First-principles data

## Mo₄N₃ (R3̄m)
SOGGA results
volume: 10.6 Å³ per atom

## 3R-LaCuO₂, [112̄0] axis strained uniaxially by +1%
DFT (LDA) results
volume: 17.3 Å³ per atom
measured: unstrained LaCuO2 (R-3m): volume = 18.10 Å³/atom (diffraction)